Computed values

## K2HgSn in Cmcm
r2SCAN shifted to the HSE06 gap results
calculated absorption onset relative to the band gap: 0.28 eV
direct optical absorption onset E_onset at 10 μm⁻¹: 1.42 eV
optical absorption coefficient for vertical transitions at a wavelength of 589 nm: 76 per μm
ideal solar cell efficiency η (thickness L = 0.5 μm, direct absorption): 3.2 %

## CsCaTmBr6 in P312
r2SCAN+rVV10 shifted to the HSE06 gap results
n_∞: 1.69
high-frequency dielectric constant: 2.85
refractive index at a wavelength of 589 nm: 1.72
long-wavelength Δn: 0.003
589 nm birefringence: 0.004
constringence: 34

## La12Co6Bi in Im-3
r²SCAN results
electric field gradient (EFG) V_zz at lanthanum nuclei: -7.52 ×10²¹ V/m²
EFG asymmetry (La): 0.53
La quadrupolar coupling magnitude: 37.5 MHz
highest NQR transition frequency for La: 7.79 MHz
electric field gradient (EFG) V_zz at cobalt nuclei: -4.40 ×10²¹ V/m²
EFG asymmetry (Co): 0.06

## ScTi2Pd3 in Cmmm
r²SCAN results
shortest Ti–Pd distance: 2.64 Å
shortest Sc–Pd distance: 2.83 Å

## Y4SbAs2Te in P2/m
r2SCAN+rVV10 results
electric field gradient (EFG) V_zz at antimony nuclei: -0.88 ×10²¹ V/m²
EFG asymmetry (Sb): 1
Sb quadrupolar coupling magnitude: 11.5 MHz
highest NQR transition frequency for Sb: 3.05 MHz
electric field gradient (EFG) V_zz at tellurium nuclei: 2.96 ×10²¹ V/m²
EFG asymmetry (Te): 0.88

## BaIrCuGa in R3m
r²SCAN results
incompressibility: 72 GPa

## Ba2Ag2ZnO2Se2 in I4/mmm
r²SCAN results
2p orbital population per O atom (occupied states): 5.3
normalized first moment of the occupied O 2p projected density of states about the VBM: -2.28 eV
4p orbital population per Se atom (occupied states): 5.1
normalized first moment of the occupied Se 4p projected density of states about the VBM: -2.36 eV

## Ti3Zn2O in P4_132
r²SCAN results
stiffness matrix element C11: 281 GPa
stiffness matrix element C12: 84.4 GPa
stiffness matrix element C44: 105 GPa

## Ca4Ag3Si in R-3m
r²SCAN results
4d orbital population per Ag atom (occupied states): 9.9
DOS-weighted average of E − E_F over occupied Ag 4d states: -5.08 eV
3p orbital population per Si atom (occupied states): 4.2
DOS-weighted average of E − E_F over occupied Si 3p states: -1.63 eV

## CoVI6 in C2/m
r2SCAN+U+rVV10 results
saturation magnetisation μ_0M_s: 0.17 T
spin polarization ratio at the Fermi level: 64 %

## SrCa2Au6 in Immm
r²SCAN results
ratio of absorption cross-section to particle volume for a small sphere suspended in water at wavelengths of 400 to 700 nm: 22 μm²/μm³
ratio of absorption cross-section to particle volume for a small sphere suspended in water at wavelengths of 700 to 1350 nm: 9.2 μm²/μm³

## Sc4Ir2Ga in R-3m
r²SCAN results
worst-axis resistivity scaling figure of merit ρ_0 × λ: 22.4 ×10⁻¹⁶ Ω m²

## CaBi2 in Cmcm
r2SCAN+rVV10 results
remark: metallic, and in good metals electrons carry most of the heat
electronic contribution to the thermal conductivity (WF law, PBEsol with SOC, 300 K): 13 W m-1 K-1
B/G ratio: 2.15
longitudinal sound velocity v_L: 2.88 km/s
transverse wave speed c_T: 1.54 km/s
Debye velocity: 1.72 km/s
Debye temperature θ_D: 164 K
lower limit of lattice thermal conductivity: 0.34 W m-1 K-1
measured: Debye temperature 157 K (orthorhombic ZrSi2 type, single crystal, calorimetric, low-temperature specific heat in 500 Oe)

## KNbTeO6 in Ima2
r²SCAN results
hole effective mass along [001]: 1.5 m_e
b-axis hole effective mass: 4.2 m_e
a-axis hole mass m_h,a: 6.0 m_e

## LaNi2Ir3 in P6/mmm
r²SCAN results
N(E_F) with SOC: 0.79 per eV per atom
cohesive energy including spin-orbit coupling: 5.82 eV per atom

## Fe4CuZn5 in P4/mmm
r²SCAN results
nearest-neighbour Cu–Cu distance: 2.55 Å
nearest-neighbour Fe–Fe distance: 2.55 Å
nearest-neighbour Zn–Zn distance: 2.55 Å

## Ca10(PO4)6S in P-3
r²SCAN results
stiffness matrix element C11: 139 GPa
stiffness matrix element C12: 47.8 GPa
stiffness matrix element C13: 67.3 GPa
stiffness matrix element C33: 176 GPa
stiffness matrix element C44: 48.8 GPa
stiffness matrix element C14: -1.1 GPa

## Ti5Au6Al in Immm
r²SCAN results
shortest Au–Al distance: 2.58 Å
shortest Ti–Au distance: 2.74 Å

## InGaF4 in C2/m
r²SCAN results
V/N: 14.5 A^3/atom

## NbVCo2 in P4/mmm
r²SCAN results
remark: metallic, and in good metals electrons carry most of the heat
B/G ratio: 2.32
longitudinal sound velocity v_L: 6.21 km/s
transverse wave speed c_T: 3.25 km/s
Debye velocity: 3.63 km/s
Debye temperature θ_D: 456 K
lower limit of lattice thermal conductivity: 1.3 W m-1 K-1

## V3Fe4Al in Pmmm
r²SCAN results
DOS at the Fermi level: 0.95 per eV per atom

## Na3US4 in P2/c
r²SCAN results
V/N: 22.8 A^3/atom

## AgCuRe2O8 in C2/m
r2SCAN+rVV10 results
electric field gradient (EFG) V_zz at rhenium nuclei: -1.78 ×10²¹ V/m²
EFG asymmetry (Re): 0.03
Re quadrupolar coupling magnitude: 83.4 MHz
highest NQR transition frequency for Re: 25.0 MHz

## Cu2AsO4 in I4_1/amd
r²SCAN results
saturation magnetisation μ_0M_s: 0.15 T
spin polarization ratio at the Fermi level: -100 %

## Ni3Zn2Sb in P-3m1
r²SCAN results
worst-axis resistivity scaling figure of merit ρ_0 × λ: 9.76 ×10⁻¹⁶ Ω m²

## Ba3Sn2P4 in P2_1/c
r2SCAN+rVV10 results
dE_g/dP: -24.8 meV/GPa
calculated band gap volume deformation potential: 1.06 eV
calculated direct-gap volume deformation potential a_V: 1.68 eV
modulus of hydrostatic compression: 42.8 GPa

## Sc4Pt2Ga in R-3m
r²SCAN results
remark: metallic, and in good metals electrons carry most of the heat
B/G ratio: 2.72
longitudinal sound velocity v_L: 4.57 km/s
transverse wave speed c_T: 2.27 km/s
Debye velocity: 2.55 km/s
Debye temperature θ_D: 281 K
lower limit of lattice thermal conductivity: 0.69 W m-1 K-1

## Cs3Ba2PaS6 in C2/m
r2SCAN+rVV10 shifted to the HSE06 gap results
direct optical absorption onset E_onset at 1 μm⁻¹: 3.61 eV
calculated absorption onset relative to the band gap: 0.25 eV
direct optical absorption onset E_onset at 10 μm⁻¹: 3.69 eV
optical absorption coefficient for vertical transitions at a wavelength of 589 nm: 0.00 per μm
ideal solar cell efficiency η (thickness L = 0.5 μm, direct absorption): 1.0 %

## Y4Se5S in C2/m
r2SCAN+rVV10 results
m_e*: 0.41 m_e

## ZrNi3Si2 in P6/mmm
r²SCAN results
ΔE_f: -0.69 eV per atom

## BaIrAuBi2 in P2_1/m
r2SCAN+rVV10 results
worst-axis resistivity scaling figure of merit ρ_0 × λ: 33.8 ×10⁻¹⁶ Ω m²

## Rb4GeSiS6 in Cm
r2SCAN+rVV10 shifted to the HSE06 gap results
RI at 589 nm (along b): 1.90
RI at 589 nm (along a): 2.01
refractive index along c* at a wavelength of 589 nm: 2.01